Computed values

O4 Sc1 Ta1 (I4_1md) / PBEsol / atomic volume: 11.8 Å^3/atom
Bi1 Ca2 O6 Sb1 (C2/m) / HSE06 / atomic volume: 13.9 Å^3/atom
CdZn3Se3Te (Cm), -3% uniaxial strain along [001] / PBEsol / atomic volume: 24.8 Å^3/atom
cubic CdS (F-43m) / SCAN+rVV10 / atomic volume: 24.9 Å^3/atom; vs experiment: volume 24.81 Å³/atom (diffraction)
F1 Ga1 S1 (R3m), at 2 GPa / CHGNet 0.3.0+D3(BJ) (machine-learned potential) / atomic volume: 18.6 Å^3/atom
As2 Ga2 In1 N1 (Imm2) / HSE06 / atomic volume: 19.9 Å^3/atom
ordered BaS0.5Te0.5 (R3m) / r2SCAN / atomic volume: 50.8 Å^3/atom
Ag2 Fe1 S4 Sn1 (Fmm2) / PET-OMat-S (machine-learned potential) / atomic volume: 23.1 Å^3/atom; vs experiment: Ag2 Fe1 S4 Sn1 (I-42m): volume 22.57 Å³/atom (diffraction)
alpha-WO3 (P4/nmm), -3.6% equibiaxial strain in (100) / rev-vdW-DF2 (remark: doubtful: the cell's symmetry or starting geometry may have kept it from a lower structure) / atomic volume: 13.5 Å^3/atom; vs experiment: unstrained WO3 (P4/nmm): volume 13.83 Å³/atom (diffraction)
Mg2VO3 (Immm) / PBEsol / atomic volume: 9.3 Å^3/atom
Al1 Co2 Ni1 (P4/mmm), uniaxial strain ε = -3% along [110] / mBEEF / atomic volume: 11.0 Å^3/atom
Pd1 Sc1 Si1 (P-6m2) / HSE06 / atomic volume: 16.5 Å^3/atom
Sc2BAlN4 (P3m1) / HSE06 / atomic volume: 11.3 Å^3/atom
Ag2 Cu1 Sb1 Te4 (I-42m), uniaxial strain ε = -1% along [100] / HSE06 / atomic volume: 31.5 Å^3/atom
ordered Sn0.5Ge0.5 (F-43m) / LDA / atomic volume: 28.2 Å^3/atom
B1 Ba1 Br1 O3 Pb1 (P3), -1.2% equibiaxial strain in (0001) / r2SCAN-L / atomic volume: 22.7 Å^3/atom